Computed values

crystal  symmetry  system  method  result  observed
Zr2NbRh  P4/mmm  -  r2SCAN meta-GGA  density of states within about 0.4 eV of the Fermi level 0.944 states/eV per atom  -
orthorhombic antiperovskite Sr3SiO(001) slab  -  3.5 Å slab  HSE06 hybrid DFT  theoretical band gap 0.4 eV  bulk Sr3SiO (Pnma): band gap = 0.84 eV (powder, diffuse reflectance)